Within PBE0, GeSi3O8 (C2/m) is found to have a calculated largest eigenvalue gap in the neighborhood of the Fermi level of 6.723 eV and a calculated HOMO-LUMO gap of 6.723 eV. Within revPBE, a sulfur dopant on a phosphorus site (site 1 of 3) in ordered AlP₀.₅As₀.₅ (#6) (x_S = 8.33%) is found to have a calculated largest eigenvalue gap in the neighborhood of the Fermi level of 1.371 eV and a calculated HOMO-LUMO gap of 0.000 eV. CdH₂O₂ (#164) was studied in DFT-LDA, where its calculated largest eigenvalue gap in the neighborhood of the Fermi level equals 1.539 eV and its calculated HOMO-LUMO gap equals 1.539 eV. As measured, CdH2O2 (P-3m1) has a band gap of 4.45 eV (nanostructure, 40 nm, optical absorption). A silicon dopant on an aluminum site (site 3 of 3) in GaAl₅P₆ (#21) (x_Si = 20%) was studied in LAK, where its calculated largest eigenvalue gap in the neighborhood of the Fermi level equals 2.154 eV and its calculated HOMO-LUMO gap equals 0.000 eV. Within DFT (PBE), Zn5S3Se2 (Cm) is found to have a calculated largest eigenvalue gap in the neighborhood of the Fermi level of 1.596 eV and a calculated HOMO-LUMO gap of 1.596 eV. Within rev-vdW-DF2, a neutral interstitial lithium atom in ordered WS₀.₅Se₁.₅ (#156) (simulation box of 24 atoms) is found to have a calculated largest eigenvalue gap in the neighborhood of the Fermi level of 0.819 eV and a calculated HOMO-LUMO gap of 0.000 eV. Sn4S7Se (Cm) was studied in r2SCAN+D3(BJ), where its calculated largest eigenvalue gap in the neighborhood of the Fermi level equals 1.272 eV and its calculated HOMO-LUMO gap equals 1.272 eV. Within DFT (PBE), an antimony dopant on a mercury site in AgCuHgI₄ (#16) (1 out of 4) (remark: doubtful) is found to have a calculated largest eigenvalue gap in the neighborhood of the Fermi level of 0.806 eV. Within r2SCAN+D3(BJ)-ATM, double perovskite Sr₂ZnMoO₆ (#87) is found to have a calculated largest eigenvalue gap in the neighborhood of the Fermi level of 2.511 eV and a calculated HOMO-LUMO gap of 2.511 eV. When it is measured, the band gap is 2.7 eV (powder, diffuse reflectance). Within PW91, a neutral selenium antisite on the tungsten site in a sheet of WSe₂ (simulation box of 36 atoms) is found to have a calculated largest eigenvalue gap in the neighborhood of the Fermi level of 0.495 eV and a calculated HOMO-LUMO gap of 0.275 eV. Within SCAN, WSeS (#12) is found to have a calculated largest eigenvalue gap in the neighborhood of the Fermi level of 1.018 eV and a calculated HOMO-LUMO gap of 1.018 eV. When WSeS (P3m1) is measured, the optical gap is 1.9 eV (film, 1 layer, 0 K, photoluminescence). ordered ZrS₁.₅Se₀.₅ (#156) was studied in hybrid DFT (HSE06), where its calculated largest eigenvalue gap in the neighborhood of the Fermi level equals 1.171 eV and its calculated HOMO-LUMO gap equals 1.171 eV. Within DFT (PBEsol), La substituting for Sr (10-fold site) in Sr4As2O (I4/mmm) (1 in 20) is found to have a calculated largest eigenvalue gap in the neighborhood of the Fermi level of 1.000 eV and a calculated HOMO-LUMO gap of 0.000 eV. Within hybrid DFT (HSE06), an antimony dopant on a titanium site in dolomite-type BaB₂TiO₆ (#148) (1 out of 4) is found to have a calculated largest eigenvalue gap in the neighborhood of the Fermi level of 2.853 eV, a calculated HOMO-LUMO gap of 0.985 eV, a total spin magnetic moment of the cell of 0.998 μB and a largest local magnetic moment (spin contribution) of 0.322 μB. Within DFT (PBE), a barium dopant on a strontium site in Sr₂HfO₄ (#55) (1 out of 8) is found to have a calculated largest eigenvalue gap in the neighborhood of the Fermi level of 3.370 eV and a calculated HOMO-LUMO gap of 3.370 eV. Within hybrid DFT (HSE06), a neutral phosphorus antisite on the bromine site in a sheet of MoPBr (simulation box of 36 atoms) is found to have a calculated largest eigenvalue gap in the neighborhood of the Fermi level of 0.410 eV and a calculated HOMO-LUMO gap of 0.253 eV.